Calculated properties

## Al2GaInO6 (P-3m1)
MACE-MPA-0 (machine-learned potential) results
C44: 118.6 GPa
Poisson's ratio (Hill): 0.295
longitudinal sound speed in the polycrystalline material: 7.625 km/s
shear sound speed (polycrystalline): 4.114 km/s
Debye characteristic temperature from elastic data: 623.7 K

## NbSeTe, nanosheet
DFT (PBEsol) results
N(E) within ~0.2 eV of EF: 0.903 states/eV per atom

## Pb3Se2Te (C2/c)
GFN1-xTB (tight binding) results
energy relative to the C2/m ordering: 1.278 meV atom⁻¹

## AlB2-type magnesium diboride
DFT (PBE) results
D(EF): 0.236 states/eV per atom
avg. Fermi velocity vF: 8.369 10⁵ m/s

## FH2Sc (P4/mmm)
DFT (PBEsol) results
formation energy from the elements: -1.42 eV/atom

## bismuth tetroxide (BiO2) (P4_2/mnm)
r2SCAN+SOC results
calculated band gap: 0.00 eV
measured: BiO2 (C2/c): optical gap = 2.0 eV (at an unstated temperature)

## AgAl6AuHf4 (C2/m), (001)-plane biaxial strain: -1%
MACE-MPA-0 (machine-learned potential) results
average volume per atom: 17.4 Å³ per atom

## Cd5Se4Te (I-4m2)
r2SCAN+rVV10 results
directional harmonic mean hole mass ⟨1/mh*⟩⁻¹: 0.231 m0

## LiMnPO4 (Pnma), -1.2% biaxial strain in the (001) plane
PET-OMat-S (machine-learned potential) results
ΔE vs. the undeformed cell: 1.793 meV atom⁻¹
average in-plane normal stress (+ tensile, − compressive): -2.171 GPa

## SnGeO2 (P4/nmm), +1% uniaxial strain along [110]
PBE0@PBE results
calculated band gap: 2.23 eV

## Al2Mg3N4 (C2/c), +1.5% uniaxial strain parallel to [001]
PBE+D3(BJ) results
calculated smallest valence-to-conduction band gap at the same k-point: 2.833 eV

## MoW2 (Cmme), (001)-plane biaxial strain: +3.6%
PET-MAD-S 1.6 (machine-learned potential) results
average volume per atom: 16.6 Å³ per atom

## B4Fe3Ni (Cm), +1% uniaxial strain parallel to [100]
DFT (PBE) results
net magnetic moment μ: 0.21 μB/atom

## CuPt-type GaInP2
MACE-MPA-0 (machine-learned potential) results
lowest Γ-point phonon frequency excluding acoustic modes (imaginary reported as negative): 67.77 cm-1

## Cd4SSeTe2 (Pm)
DFT (PBE) results
remark: doubtful
directional harmonic mean hole mass ⟨1/mh*⟩⁻¹: 0.462 m0

## perovskite potassium magnesium trifluoride (Pm-3m)
DFT (PBEsol) results
lowest Γ-point phonon frequency excluding acoustic modes (imaginary reported as negative): 142.4 cm-1
average high-frequency dielectric constant: 2.119
isotropically averaged refractive index n(λ → ∞): 1.456
birefringence Δn (ne − no): 0.000
measured: electronic permittivity = 1.85 (single crystal, infrared reflectivity at room temperature), refractive index = 1.404 (at 632.8 nm)

## Hg2SeTe (R3m)
DFT (PBEsol) results
polycrystalline shear modulus in the Voigt-Reuss-Hill approximation: 13.63 GPa
VRH-averaged elastic modulus E: 37.20 GPa
C11: 68.52 GPa
C12: 36.09 GPa
C13: 32.02 GPa
C33: 74.69 GPa

## face-centered cubic tantalum metal
DFT (PBEsol) results
N(E) within ~0.2 eV of EF: 1.205 states/eV per atom
avg. Fermi velocity vF: 5.737 10⁵ m/s

## arsenic (As), nanosheet, +3% in-plane uniaxial strain perpendicular to the shortest lattice vector, other dimensions fixed
hybrid DFT (HSE06) results
calculated band gap: 0.92 eV

## LiNa2NiO3 (P4_2/mnm)
PBE+U results
average volume per atom: 12.6 Å³ per atom

## Mo3Se8Sn, nanosheet
vdW-DF-C09 results
calculated band gap: 0.00 eV

## Li2N2Sn (P-3m1), +1% uniaxial strain parallel to [0001]
DFT (PBEsol) results
static εr: 17.1

## Cd2SeTe (P-4m2)
GW (G₀W₀@PBE) results
calculated smallest valence-to-conduction band gap at the same k-point: 1.110 eV

## BaHf2O6Pb (P4/mmm), (001)-plane biaxial strain: -4.5%
HSE06@PBE results
calculated smallest valence-to-conduction band gap at the same k-point: 4.569 eV